DFT results

| formula | symmetry | system | method | remark | result | measured |
|---|---|---|---|---|---|---|
| Y<sub>2</sub>Sc<sub>2</sub>BN<sub>5</sub> | R3m | - | PET-OMat-S (machine-learned potential) | without LO-TO splitting | top zone-centre optical mode 651 cm⁻¹ | - |
| nickel tungsten oxide | Cmmm | antiferromagnetic order between adjacent (010) planes | optB88-vdW | - | density of electronic states g(E) within roughly 0.4 eV on either side of the Fermi level 0.316 states/eV per atom; largest local spin magnetic moment μ<sub>spin</sub> 1.223 μB; relative energy E<sub>rel</sub> (FM-initialized state taken as zero) 4.25 meV per Ni atom | NiWO4 (P2/c): ordered moment = 2.25 μB (for Ni, by neutron diffraction, on a single crystal) |
| SnPb2Se2Te | Immm | - | DFT-PBEsol | - | density 7.783 g/cm3; mean nearest-neighbor separation 3.027 Å; lattice constant a 4.347 Å; b-axis lattice constant 6.158 Å; cell parameter along the c axis 13.05 Å; average of the 6 shortest interatomic distances from the Pb site 3.108 Å | - |
| La<sub>2</sub>PtAgGe<sub>2</sub> | P-6m2 | - | PET-OMAD-S (machine-learned potential) | - | lowest ω<sub>opt</sub>(Γ) (< 0 if imaginary) 50.15 cm⁻¹ | - |
| 2H-tungsten(IV) selenide | - | -3.6% biaxial strain parallel to (0001), zero out-of-plane strain | PBE+D3(BJ) | - | E<sub>strain</sub> 41.67 meV/atom; avg. in-plane stress (+ = tension) -10.12 GPa | - |
| corundum-type diindium trioxide | R-3c | - | DFT (LDA) | doubtful: it includes the strain energy of another functional's geometry | ΔH<sub>f</sub> -1.8 eV per atom | formation enthalpy = -1.9193 eV/atom (α, 298 K) |
| CsCl-type SiCo | Pm-3m | - | revPBE | - | density of electronic states g(E) within roughly 0.2 eV on either side of the Fermi level 0.803 states/eV per atom; mean Fermi speed 2.547 10⁵ m/s; electron spin polarization in an energy window around E<sub>F</sub> -58.27 %; largest local spin magnetic moment μ<sub>spin</sub> 0.648 μB | - |
| TaRu<sub>2</sub>Ag | Fm-3m | under an applied pressure of 20 GPa | MACE-MPA-0 (machine-learned potential) | - | V/N 15 Å^3/atom | - |
| A-site-ordered perovskite BaLaCo<sub>2</sub>O<sub>6</sub> | P4/mmm | shear strain of +4.5% between the [001] and [110] directions | DFT-PBE | doubtful | magnetic moment 0.4 μ_B/atom | unstrained Ba0.5La0.5CoO3 (P4/mmm): saturation moment per atom = 0.4 μB (5 K, SQUID magnetometry) |
| TiIrCo<sub>2</sub> | P4/mmm | +1% biaxial strain parallel to (110), zero out-of-plane strain | DFT-PBEsol | - | density of electronic states g(E) within roughly 0.2 eV on either side of the Fermi level 1.117 states/eV per atom; mean Fermi speed 2.967 10⁵ m/s; E<sub>strain</sub> 4.240 meV/atom; avg. in-plane stress (+ = tension) 6.074 GPa | - |
| YSc<sub>2</sub>InN<sub>4</sub> | P2/m | shear strain of +4.5% between the [100] and [010] directions | PET-OMat-S (machine-learned potential) | - | E<sub>strain</sub> 9.425 meV/atom; σ<sub>shear</sub> 5.299 GPa | - |
| InGaSSe | - | two-dimensional (2D) nanosheet, biaxial in-plane strain ε = -0.5% | GLLB-SC | - | hole conductivity effective mass (directional harmonic mean) 2.980 m0 | - |